1. kesterite Cu2BeSnS4: r2SCAN+rVV10 elastic shear modulus 37 GPa, E-modulus 98 GPa
2. rhombohedral ordered Hg0.5Cd1.5Pb in R-3m, no. 166: r²SCAN magnetic moment 0.00 Bohr magnetons per atom
3. Gd3Al5O12 garnet: HSE calculated E_gap 5.99 eV; vs lab value: optical gap 5.87 eV (garnet, UV/vis absorption)
4. GaAl3N4 in Pm: r²SCAN (remark: no self-trapped carrier was found) energy gain upon hole self-trapping 0.00 eV
5. orthorhombic perovskite SrZrO3 in Pnma, no. 62: HSE calculated smallest valence-to-conduction band separation at the same k-point 5.38 eV
6. hexagonal GdNi5 in P6/mmm, no. 191, (0001) slab: r²SCAN specific surface energy 2.19 J/m^2
7. Y4CuTe in Pnma: r2SCAN+rVV10 calculated E_gap 0.00 eV
8. orthorhombic YRhZn2 in Cmcm, no. 63, (001) slab: r²SCAN specific surface energy 1.23 J/m^2
9. tetragonal RaPbCl2F2 in P4mm, no. 99, (101) slab: r²SCAN specific surface energy 0.37 J/m^2
10. orthorhombic KSCN, (012) slab: r2SCAN+rVV10 specific surface energy 0.26 J/m^2
11. hexagonal FeSn, (0001) slab: RPBE RPBE-calculated oxygen adsorption energy ΔE_O* -0.149 eV
12. monoclinic Ni13In9 in C2/m, no. 12: GGA-PBEsol elastic shear modulus 54 GPa, E-modulus 144 GPa
13. sulvanite-type Cu3TaTe4: HSE HSE06 hole complexity factor 1.9, mh* in the lightest direction (HSE06) 0.46 m₀, HSE06 hole effective mass along the heaviest direction 0.46 m₀, min[E_VB1(k) − E_VB2(k)] for the top two valence bands near the VBM (HSE06) 0.00 eV, assured HSE06 complexity factor for holes 1.9, assured m*_DOS,h (HSE06) 0.70 m₀
14. orthorhombic CrCoP in Pnma, no. 62, (112) slab: r²SCAN specific surface energy 1.77 J/m^2
15. orthorhombic Ba2YInSe5 in Cmc2_1, no. 36: r2SCAN+rVV10 heat of formation -1.94 eV per atom
16. trigonal ZrNb2C3 in P-3m1, no. 164: r²SCAN K0 284 GPa
17. monoclinic Th3IrSe2 in C2/m, no. 12: r²SCAN calculated E_gap 0.00 eV
18. altaite (PbTe): the study of doping limits (r2SCAN, against HSE06's band edges) n-type doping limit below the conduction band minimum 0.07 eV, p-type doping limit relative to the valence band maximum -0.19 eV
19. NaF in F-43m: r²SCAN ρ 2.15 g/cm³, formation energy ΔEcp relative to the most competing phases 138 meV atom⁻¹, crystal binding energy relative to isolated atoms 3.79 eV per atom; vs lab value: NaF (Fm-3m): cohesive energy 3.97 eV per atom (with the zero-point energy taken out); NaF (cubic, Fm-3m): density 2.79 g/cm³ (single crystal, 298 K)
20. famatinite Cu3SbS4 in I-42m, no. 121: HSE calculated E_gap 0.43 eV; vs lab value: band gap 0.74 eV (famatinite, 298 K)
21. tetragonal PrMnSi in P4/nmm, no. 129: r²SCAN average volume per atom 21.4 Å^3/atom
22. CdZnTe2 in P-4m2: r²SCAN elongation of the equilibrium crystal habit 1, flatness of the crystal's equilibrium form 1.02, proportion of the equilibrium particle surface occupied by the dominant facet type 68 %, average surface energy of the equilibrium crystal shape 0.28 J/m^2, formation energy of a 5 nm nanoparticle -0.482 eV per atom, sphericity of the Wulff shape 0.91
23. hexagonal Hf5NiSb3 in P6_3/mcm, no. 193, (0001) slab, spin polarisation off: r2SCAN+rVV10 work function Φ 3.51 eV
24. tetragonal NbZn2Al in P4/mmm, no. 123, (112) slab: r²SCAN work function Φ 4.27 eV